Simulation summary

Formula, Space group, Case, Theory, Remark, Result, lab value
YScN2, Pmm2, -, DFT-HSE06, -, calculated widest DOS gap near the Fermi level E_F 1.067 eV; calculated HOMO-LUMO energy gap ΔE_HL 1.067 eV, -
RbScTe2, R-3m, -, optPBE-vdW, -, calculated widest DOS gap near the Fermi level E_F 0.894 eV; calculated HOMO-LUMO energy gap ΔE_HL 0.894 eV, -
BiLiO6Sc2, R3, "neutral vacant Sc site (site 2 of 2), simulation box of 40 atoms", DFT-HSE06, -, calculated widest DOS gap near the Fermi level E_F 2.692 eV; calculated HOMO-LUMO energy gap ΔE_HL 2.692 eV; total magnetization of the cell 3 Bohr magnetons; largest local magnetic moment (spin contribution) 0.703 Bohr magnetons, -
orthorhombic perovskite scandium aluminate, -, "Mn substitutional on Sc, site fraction 1/8", DFT-PBEsol, doubtful: the cell isn't fully relaxed, calculated widest DOS gap near the Fermi level E_F 1.086 eV; calculated HOMO-LUMO energy gap ΔE_HL 0.781 eV, -
ordered Mg0.5Hg0.5I, P63/mmc, "Cl substitutional on I, doped with 25% chlorine", DD-r2SCANH, -, calculated widest DOS gap near the Fermi level E_F 4.536 eV; calculated HOMO-LUMO energy gap ΔE_HL 4.536 eV, -
As2GaIn3P2, Fmm2, "neutral Ga interstitial, simulation box of 32 atoms", DFT-HSE06, -, calculated widest DOS gap near the Fermi level E_F 0.204 eV; calculated HOMO-LUMO energy gap ΔE_HL 0.000 eV, -
CuP3Si2, Cm, "Ge substitutional on P (next to 2 Cu and 2 Si), site fraction 1/15", DFT-HSE06, -, calculated widest DOS gap near the Fermi level E_F 0.509 eV; calculated HOMO-LUMO energy gap ΔE_HL 0.000 eV, -
CdHgSSe, Pm, "Bi substitutional on Cd (site 1 of 2), site fraction 1/8", DFT-r2SCAN, -, calculated widest DOS gap near the Fermi level E_F 0.460 eV; calculated HOMO-LUMO energy gap ΔE_HL 0.000 eV, -
calcium orthovanadate, C2/m, -, DD-r2SCANH, -, calculated widest DOS gap near the Fermi level E_F 6.486 eV; calculated HOMO-LUMO energy gap ΔE_HL 6.486 eV, "Ca3V2O8 (R3c): band gap = 3.55 eV (powder, UV-vis diffuse reflectance)"
AlBP2, Pmn21, "Ga substitutional on Al, site fraction 1/8", DFT-HSE06, -, calculated widest DOS gap near the Fermi level E_F 1.135 eV; calculated HOMO-LUMO energy gap ΔE_HL 1.135 eV, -
Al3GaIn4P8, Pm, "neutral vacant In site (site 4 of 4), simulation box of 32 atoms", DFT-HSE06, -, calculated widest DOS gap near the Fermi level E_F 1.591 eV; calculated HOMO-LUMO energy gap ΔE_HL 0.000 eV, -
Hf3Zr2SSe9, P3m1, "neutral Hf-on-Zr antisite (site 2 of 2), 45-atom cell", DD-r2SCANH, -, calculated widest DOS gap near the Fermi level E_F 1.138 eV; calculated HOMO-LUMO energy gap ΔE_HL 1.138 eV, -
MgRbSb, P4/nmm, -, DD-RSH-CAM, -, calculated widest DOS gap near the Fermi level E_F 1.786 eV; calculated HOMO-LUMO energy gap ΔE_HL 1.786 eV, -
ordered CdS0.6Te0.4, Cm, "Se substitutional on S (site 2 of 3), site fraction 1/9", DFT-r2SCAN, -, calculated widest DOS gap near the Fermi level E_F 0.305 eV; calculated HOMO-LUMO energy gap ΔE_HL 0.305 eV, "CdS0.6Te0.4 (alloy): optical gap = 1.54 eV (film, direct allowed transition, Tauc plot)"
B-tantalum pentoxide, C2/c, "Mn substitutional on Ta, site fraction 1/8", HISS, doubtful: the cell isn't fully relaxed, calculated widest DOS gap near the Fermi level E_F 3.839 eV; calculated HOMO-LUMO energy gap ΔE_HL 3.839 eV; total magnetization of the cell 2 Bohr magnetons; largest local magnetic moment (spin contribution) 2.728 Bohr magnetons, undoped Ta2O5 (phase not stated): band gap = 4.2 eV (300 K)
Al2In3N8Sc3, P3m1, "neutral vacant Sc site, simulation box of 32 atoms", DFT-HSE06, -, calculated widest DOS gap near the Fermi level E_F 1.121 eV; calculated HOMO-LUMO energy gap ΔE_HL 1.121 eV; total magnetization of the cell 3 Bohr magnetons; largest local magnetic moment (spin contribution) 0.647 Bohr magnetons, -
F5H4K, I41/a, "Rb substitutional on K, site fraction 1/4", HLE16, -, calculated widest DOS gap near the Fermi level E_F 10.19 eV; calculated HOMO-LUMO energy gap ΔE_HL 10.19 eV, -
NaBaScSi2O7, P21/m, -, DFT-r2SCAN, -, calculated widest DOS gap near the Fermi level E_F 5.370 eV; calculated HOMO-LUMO energy gap ΔE_HL 5.370 eV, -
As4K7Ta, Pmn21, -, HSE12, -, calculated widest DOS gap near the Fermi level E_F 2.054 eV; calculated HOMO-LUMO energy gap ΔE_HL 2.054 eV, band gap = 1.8 eV
barium metatantalate, C2/m, -, DD-RSH-CAM, -, calculated widest DOS gap near the Fermi level E_F 7.241 eV; calculated HOMO-LUMO energy gap ΔE_HL 7.241 eV, BaTa2O6 (orthorhombic): band gap = 4.1 eV
ZnGeN2, I-42d, -, r2SCAN0, -, calculated widest DOS gap near the Fermi level E_F 3.944 eV; calculated HOMO-LUMO energy gap ΔE_HL 3.944 eV, "ZnGeN2 (Pna21): band gap = 3.4 eV (vapor-liquid-solid grown, photoluminescence)"
Cd2Mg2S3Te, R3m, "neutral vacant S site (next to 3 Cd and 1 Mg), simulation box of 32 atoms", DFT-PBEsol, -, calculated widest DOS gap near the Fermi level E_F 0.399 eV; calculated HOMO-LUMO energy gap ΔE_HL 0.399 eV, -
cubic magnesium peroxide, -, -, PBE0, -, calculated widest DOS gap near the Fermi level E_F 7.061 eV; calculated HOMO-LUMO energy gap ΔE_HL 7.061 eV, "MgO2 (Pa-3): optical gap = 4.41 eV (nanostructure, UV-Vis absorption)"
magnesium telluride, R-3m, "Bi substitutional on Te, site fraction 1/14", r2SCAN+D4, -, calculated widest DOS gap near the Fermi level E_F 1.611 eV; calculated HOMO-LUMO energy gap ΔE_HL 0.645 eV, "undoped MgTe (zincblende, F-43m): band gap = 3.4 eV (direct, low temperature)"